Calculated properties

HfNbMo2C2 (space group P3m1) | GGA-PBEsol | DOS near EF (about ±0.2 eV): 0.446 states/eV per atom | orientationally averaged unscreened plasma frequency: 3.230 eV | in-plane Drude plasma frequency: 3.443 eV | c-axis unscreened plasma energy: 2.756 eV | bulk resistivity × MFP, directional mean: 19.75 10⁻¹⁶ Ω m² | ρ0λ within the basal plane: 16.96 10⁻¹⁶ Ω m²
cubic BAs (space group F-43m), -0.5% biaxial strain in the (001) plane | GGA-PBE (remark: without LO-TO splitting) | highest Γ-point phonon frequency: 684 cm^-1 [experimental value: unstrained BAs (zinc blende, F-43m): highest zone-centre phonon = 698 cm⁻¹ (single crystal, 294 K, Raman spectroscopy)]
Te2Zr (space group P-3m1) | PBE+D3(BJ) | DOS near EF (about ±0.2 eV): 0.337 states/eV per atom | mean Fermi speed: 5.360 10⁵ m/s
AsPt2Sb (space group P-6m2) | GGA-PBEsol (remark: doubtful: the average over energy may be far from the value at the Fermi level itself, and can even change the other way) | DOS near EF (about ±0.2 eV): 0.479 states/eV per atom
Co3Fe (space group P4/mmm), +2% (100) biaxial strain, out-of-plane dimension fixed | AM05 | calculated energy gap: 0.00 eV
O6Pb2TiZr (space group R3m) | r²SCAN | enthalpy of formation: -2.66 eV/atom
B5Co11Nb6 (space group C2/m) | GGA-PBE | calculated E_CBM − E_VBM over the mesh k-points only (may exceed the true Eg, taken as 0 if below 0.1 eV): 0.00 eV
As3GaIn2 (space group I-4m2), biaxial ε∥ = +1.2%, (001) plane | PBE+D4 (remark: without LO-TO splitting) | highest Γ-point phonon frequency: 240 cm^-1
Mn6In2CN (space group P4/mmm) | PET-OMat-S (machine-learned potential) | min. optical phonon freq. at Γ (imag. as negative): 96.71 cm^-1
Ba3O9Sn2Zr (space group P-3m1) | rigid-ion Morse (force field) | bulk elastic modulus: 161 GPa
BiGeSb3Te7 (space group P3m1), biaxial ε∥ = -1.2%, (0001) plane | rev-vdW-DF2 | out-of-plane strain ε⊥ for the (0001) orientation: 1.312 %
C4NbTa3 (space group Cmmm) | GGA-PBE | lattice constant a: 6.337 Å | b: 8.966 Å | c lattice constant: 3.165 Å | ρ_calc: 12.63 g/cm³ | mean nearest-neighbour (NN) spacing: 2.235 Å | minimum distance from Nb to its nearest neighbors: 2.249 Å
AlCu2Ni (space group F-43m) | GGA-PBE (remark: without LO-TO splitting) | highest Γ-point phonon frequency: 297 cm^-1
1T-NbSe2, biaxial ε∥ = -1%, (0001) plane | PBE+D3(BJ) | out-of-plane strain ε⊥ for the (0001) orientation: 0.511 %
Ag2In (space group P63/mmc) | GGA-PBE | DOS near EF (about ±0.2 eV): 0.261 states/eV per atom
Si2Sn (space group I41/amd) | optB88-vdW (remark: doubtful) | DOS near EF (about ±0.2 eV): 0.359 states/eV per atom
Co8SiN (space group P-42m) | GGA-PBEsol | DOS near EF (about ±0.2 eV): 1.036 states/eV per atom | spin polarization near EF: -21.51 % | max. atomic spin moment ms: 1.229 Bohr magnetons
macedonite (O3PbTi), biaxial ε∥ = +1.5%, (001) plane | r²SCANh | calculated min. direct gap: 3.019 eV
Ga2SeTe2, freestanding sheet, cell parameters taken from Sc2SeTe2 | PET-OMat-S (machine-learned potential) | min. optical phonon freq. at Γ (imag. as negative): -104.9 cm^-1
PbFe2SnO6 (space group P4/mmm), at 6 GPa | MACE-MPA-0 (machine-learned potential) | volume per atom: 11.8 Å³/atom
H4Mg3Se5 (space group P-3m1), P = 2 GPa | HSE | calculated energy gap: 3.38 eV
I6K2PbSn (space group P4/mmm) | PET-MAD-S 1.6 (machine-learned potential) | min. optical phonon freq. at Γ (imag. as negative): -51.81 cm^-1
AuMnS2 (space group R-3m) | PW91 | calculated energy gap: 0.00 eV
AgWO3 (space group Pm-3m) | SevenNet-l3i5 (machine-learned potential) | volume per atom: 12.9 Å³/atom